Simulation summary

Within DFT (r2SCAN), a neutral phosphorus vacancy (VP) (site 1 of 5) in In2Al6P5As3 in P3m1 (48-atom cell) is found to have an average outward displacement of the defect's nearest neighbors of -0.202 Å and a maximum atomic displacement in the host lattice of 0.512 Å.
Within r2SCAN+SOC, Cl substituting for S (site 1 of 2) in Cd5S3Se2 in Immm (1 in 9) (remark: doubtful: it includes the strain energy of another functional's geometry) is found to have a ΔE_sub of -0.57 eV.
MgZn3Ag2F10 in Cm was studied in DFT-PBEsol (remark: doubtful), where its orientationally averaged effective hole mass (harmonic average) equals 4.208 m_e.
ScPtNiGa in P63mc was studied in DFT (r2SCAN), where its lattice parameter a equals 4.176 Å, its unit-cell edge length c equals 8.313 Å, its crystal density equals 9.744 g/cm^3, its average nearest-neighbour interatomic distance equals 2.570 Å and its smallest interatomic separation equals 2.488 Å.
A (100) film of Pt3Ni (about 8 Å thick, with Co for the outermost Ni) was studied in DFT-PBEsol, where its net magnetization equals 0.52 μB/atom.
Within PBEsol+DMFT, L12 Fe3Ga is found to have a largest persistent d-electron local moment in the paramagnet of 1.648 μB and a max. d-shell μ_inst of 2.252 μB.
stannite-type Cu2CdSiTe4 was studied in DFT-PBEsol, where its average volume per atom equals 27.3 A^3/atom.
Within hybrid DFT (HSE06), the Ni3AuSn6 (11-20) surface in R-3m (8.5 Å film) is found to have a work function φ of 4.57 eV.
Within AM05, a neutral Mn vacancy in K3Mn2O8 in R-3m (26-atom cell, from the pure elements) (remark: doubtful: it includes the strain energy of another functional's geometry) is found to have a defect formation energy of 15.71 eV.
A neutral Co-on-Sn antisite in La5CoSn in P4/mmm (28-atom cell, from the pure elements) was studied in DFT (r2SCAN), where its defect formation energy equals 3.79 eV.
Within DFT (r2SCAN), Ti6CoRu7Al2 in C2 is found to have an average bond length from Ru to its 8 closest atoms of 2.627 Å and an average bond length from Co to its 8 closest atoms of 2.621 Å.
GST-124 in C2/m was studied in optB88-vdW, where its theoretical E_gap equals 0.32 eV.
MgBeSn2As4 in I-4 was studied in hybrid DFT (HSE06), where its average volume per atom equals 24.7 A^3/atom.
Within hybrid DFT (HSE06), copper incorporated on the nickel sublattice (CuNi) in Co2Pd3Ni in Cm (1 in 6) (remark: doubtful: the cells may be in different spin or electronic states, so their differences needn't come from the stated change) is found to have a ΔE_sub of 0.26 eV.
Within SevenNet-0 (machine-learned potential), Sr3LaRuZnO8 in Amm2 is found to have a formation energy from the elements of -2.33 eV/atom.
Bismuth on the aluminum site (next to 6 Al and 8 Ru) in Ru2Al3 in I4/mmm, tetragonal (1 out of 15) was studied in optB88-vdW (remark: doubtful: it includes the strain energy of another functional's geometry), where its ΔE_sub equals 3.45 eV.
Within hybrid DFT (HSE06), CoPbO6At in P312 is found to have a theoretical minimum direct energy gap of 1.769 eV.
Within WC, elpasolite Rb2NaCuF6 is found to have a max. atomic spin moment m_s of 1.057 μB.
Within rev-vdW-DF2, the Rh3Pt (0001) surface in P63/mmc (8.8 Å film) is found to have a work function φ of 5.69 eV.
Within optB88-vdW, Ca5Ir3O12 in P-62m (remark: doubtful: it includes the strain energy of another functional's geometry) is found to have a formation energy from the elements of -2.27 eV/atom.
Within DFT-PBEsol, Ca4LaB3O10 in Cm is found to have a theoretical width of the largest electronic gap close to E_F of 4.323 eV and a theoretical electronic gap between occupied and empty levels of 4.323 eV.
Tungsten incorporated on the vanadium sublattice (W_V) in Cd2InVAs4 in I-4 (1 in 4) was studied in DFT (LDA), where its electronic DOS in a window of about ±0.4 eV centered on the Fermi energy equals 0.280 states/eV per atom.
Within DFT (r2SCAN), the Cr2MoVN4 (11-20) surface in P-6m2 (4.1 Å film) is found to have an electronic DOS in a window of about ±0.2 eV centered on the Fermi energy of 0.479 states/eV per atom.
Within hybrid DFT (HSE06), Co3NiO8 in R-3m (remark: doubtful: it includes the strain energy of another functional's geometry) is found to have a formation energy from the elements of -0.80 eV/atom.
Within hybrid DFT (HSE06), a neutral indium vacancy (VIn) (site 2 of 4) in In4Ga2P5As in Pm (24-atom cell) is found to have a theoretical electronic gap between occupied and empty levels of 0.000 eV.
Within DFT (r2SCAN), Al substituting for Ge in Ca2SnGeSe4 in P2/m (1 in 4) is found to have a ΔE_sub of 0.01 eV.
Within DFT-PBEsol, Al substituting for Ti (14-fold site) in Ti in P6/mmm (1 in 36) is found to have a ΔE_sub of -0.93 eV.
HfMo2Ti2S5Se5 in Cm was studied in BEEF-vdW (remark: doubtful: it includes the strain energy of another functional's geometry), where its ΔH_mix relative to Hf3Ti2S5Se5 (Cm) and Mo3Ti2S5Se5 (Cm) equals 65.35 meV/atom.
lead tetroxide in Pbam was studied in HISS, where its theoretical E_gap equals 2.43 eV. In the lab, Pb3O4 (P42/mbc) shows a band gap of 2.1 eV (powder, optical).
CaMg2CdTe4 in I4/mmm was studied in hybrid DFT (HSE06), where its orientationally averaged effective hole mass (harmonic average) equals 0.413 m_e.
Within DFT (r2SCAN), a neutral platinum antisite on the copper site (PtCu) (next to 9 Cu and 4 Pt) in PtAgCu3 in I4mm (25-atom cell, from the pure elements) is found to have a defect formation energy of -0.01 eV.
Within DFT-PBEsol, the Y6Al2N (111) surface in Fm-3m (16.4 Å film) is found to have an E_surf of 1.16 J/m².